First-principles data

With GW (G0W0@r2SCAN), we obtain for BeGeAsP in I212121 a calculated energy band gap of 1.62 eV.
Calculations on NbV2Se6 in C2/m with hybrid DFT (HSE06) yield a calculated energy band gap of 0.00 eV.
Calculations on B2CaO5Sr in Pbca with hybrid DFT (HSE06) yield a calculated energy band gap of 6.56 eV.
With hybrid DFT (HSE06), we obtain for BaF8Na2Th in C2 a calculated energy band gap of 8.91 eV.
Calculations on PbTiO3 in R-3 with hybrid DFT (HSE06) yield a calculated energy band gap of 3.16 eV.
Calculations on Cr2O8SnTe in Cmmm with r2SCAN+U yield a calculated energy band gap of 1.44 eV.
With hybrid DFT (HSE06), we obtain for O2SScY in P21/m a calculated energy band gap of 3.98 eV.
With hybrid DFT (HSE06), we obtain for CdLiNbO4 in Cmcm a calculated energy band gap of 5.04 eV.
Calculations on AcPaSb4Sr2 in P2/m with hybrid DFT (HSE06) yield a calculated energy band gap of 0.49 eV.
With GW (G0W0@r2SCAN), we obtain for alpha-P2Zn a calculated energy band gap of 2.26 eV. As measured, it has a band gap of 2.21 eV (optical spectra).
Calculations on Li4TlInBi2 in P4/mmm with hybrid DFT (HSE06) yield a calculated energy band gap of 0.00 eV.
With hybrid DFT (HSE06), we obtain for Cl6GaPbY in P42nm a calculated energy band gap of 4.03 eV.